DFT results

In the lab, MgZn2O3 (alloy, P63mc) shows a band gap of 3.99 eV (film, optical transmission). We ran HSE06 on Li_Zn (site 2 of 2) in MgZn₂O₃ (P2₁/m) (1/8 substitution) and found that its computed largest energy gap near the Fermi level is 3.643 eV, its computed E_LUMO − E_HOMO is 0.000 eV, its net spin magnetisation per cell is 1 μB and its largest single-site spin moment (m_max) is 0.194 μB. We ran rVV10 on an atomically thin sheet of Mo₂SSeTe₂ (Cm) (1L) and found that its average electron effective mass is 0.59 m₀. We ran HSE06 on a (110)-oriented film of Y₃ScIn₄ (~10 Å thick, outermost In replaced by Ga) and found that its computed band gap is 0.00 eV. We ran LDA on a neutral S interstitial in Sb6S2Te7 (P-1) (30-atom cell, from the pure elements) and found that its defect formation enthalpy ΔHf is 0.95 eV. We ran r2SCAN on Ti₂NiAl (I4/mmm) and found that its atomic volume is 14.5 Å³/atom. When a neutral S vacancy (6-fold site) in Cs2BaSn2S4 (C2/m) (27-atom cell, from the pure elements) is calculated with r2SCAN, the defect formation enthalpy ΔHf is 2.35 eV. When a WRu₂Zn(110) slab (P4/mmm) (4.3-Å-thick slab) is calculated with HSE06, the computed band gap is 0.00 eV. When neutral V_Ga in NbRhCoGa (I4̄m2) (supercell size: 32 atoms) is calculated with HSE12s, the near-Fermi-level density of states (DOS, window half-width ≈ 0.4 eV) is 0.296 states/eV per atom. We ran LDA on P_Se in Cd₂ZnSeTe₂ (Cm) (1/6 substitution) (remark: doubtful: it includes the strain energy of another functional's geometry) and found that its ΔE_sub is 1.59 eV. We ran r2SCAN on Ba₂ZnCdO₂S₂ (Cm) (remark: doubtful: it includes the strain energy of another functional's geometry) and found that its formation energy from the elements is -1.96 eV/atom. When a (010)-oriented film of TiVO₄ (~8 Å thick ({100} of the parent tetragonal lattice)) is calculated with HSE03 (remark: doubtful), the electron affinity (EA) is 4.45 eV. We ran PBEsol on a (101̄0)-oriented film of Pd₂AuCuSn₄ (~11 Å thick, outermost Sn replaced by Sb) and found that its near-Fermi-level density of states (DOS, window half-width ≈ 0.2 eV) is 0.523 states/eV per atom. We ran PBEsol+DMFT on WMo₂SnS₈ (Pm) and found that its maximum dynamically screened moment of a d shell in the paramagnetic state is 0.153 μB, its maximum short-time (τ = 0) d-shell moment is 1.763 μB and its m*/m_band is 1.097. When VRu₃ (Pm3̄m) is calculated with PBEsol, the elastic modulus C44 is 200.4 GPa, the νH is 0.287, the polycrystalline P-wave velocity is 6.780 km s⁻¹, the isotropic aggregate VS is 3.707 km s⁻¹ and the θD from the mean sound velocity is 519.9 K. We ran r2SCAN on a Ta₂RuAl₃(101̄0) slab (P6₃/mmc) (4.4-Å-thick slab) and found that its computed band gap is 0.00 eV. We ran PET-OMAD-S (machine-learned potential) on CaZrIr₂ (P4/mmm) and found that its formation energy from the elements is -0.61 eV/atom. When neutral V_Nb in NaBa₃NbO₆ (R3̄c) (supercell size: 44 atoms) is calculated with DD-RSH-CAM, the computed E_LUMO − E_HOMO is 2.293 eV, the net spin magnetisation per cell is 5 μB and the largest single-site spin moment (m_max) is 0.829 μB. When In₇GaGeP₇ (P1) (dopants on mutually distant sites) is calculated with mBEEF (remark: doubtful: it includes the strain energy of another functional's geometry), the energy of the pair relative to the two isolated defects is -0.001 eV. When N_C (next to 4 Hf and 2 Zr) in Hf₂Zr₃C₅ (C2/m) (1/15 substitution) is calculated with PBEsol, the near-Fermi-level density of states (DOS, window half-width ≈ 0.4 eV) is 0.158 states/eV per atom. When HfRhPtIn (I-4m2) is calculated with PBEsol, the lowest zone-center optical phonon frequency (negative if imaginary) is 106.8 1/cm. We ran BLYP on Ag₆Cu₃Al₂In (C2/m) (remark: doubtful: it includes the strain energy of another functional's geometry) and found that its E_mix (ref. Ag₂CuAl and Ag₂CuIn, both P4/mmm) is 8.369 meV per atom. When an atomically thin sheet of Mg₂BrI₃ (Pm) (1L) is calculated with LDA, the ionization energy is 6.54 eV. When a neutral Mo vacancy in Zr2MoSi2 (P4/mbm) (30-atom cell, from the pure elements) is calculated with HSE06 (remark: doubtful: it includes the strain energy of another functional's geometry), the defect formation enthalpy ΔHf is 2.68 eV. When Fe4Pt2Pd2Ni (C2/m) is calculated with r2SCAN, the minimum nearest-neighbour distance is 2.575 Å. When Heusler Co2FeGe (Fm-3m) is calculated with PBEsol+DMFT, the maximum dynamically screened moment of a d shell in the paramagnetic state is 2.537 μB and the maximum short-time (τ = 0) d-shell moment is 2.733 μB. When a LaGa₂Si₂(101̄1) slab (P3̄m1) (13.0-Å-thick slab) is calculated with mBEEF, the near-Fermi-level density of states (DOS, window half-width ≈ 0.2 eV) is 0.321 states/eV per atom. We ran r2SCAN on Sn substituting for Mg in Sr2MgAg (P4/mmm) (1 in 8) and found that its ΔE_sub is -1.67 eV. When Cd_Al in BeAl₂SiN₄ (I4̄2m) (1/16 substitution) is calculated with r2SCAN, the a is 4.233 Å, the c-axis lattice parameter is 8.519 Å, the average distance from the impurity site to the 4 nearest atoms is 2.118 Å and the lattice volume change on a per-atom basis is 1.474 %. When a Co₂PdSi₂(100) slab (P4/mbm) (9.9-Å-thick slab) is calculated with HSE06 (remark: doubtful: the cells may be in different spin or electronic states, so their differences needn't come from the stated change), the E_vac − EF is 4.48 eV. We ran r2SCAN on Co7Pd3 (P-6m2) and found that its a is 2.600 Å and its c-axis lattice parameter is 20.78 Å. We ran r²SCAN+SOC on a Pt₂B(010) slab (Pnnm) (5.6-Å-thick slab) (remark: doubtful) and found that its near-Fermi-level density of states (DOS, window half-width ≈ 0.2 eV) is 0.485 states/eV per atom. When neutral V_Y (site 1 of 2) in CaY₃Si₈ (P4̄m2) (supercell size: 24 atoms) is calculated with PBEsol, the near-Fermi-level density of states (DOS, window half-width ≈ 0.4 eV) is 0.338 states/eV per atom.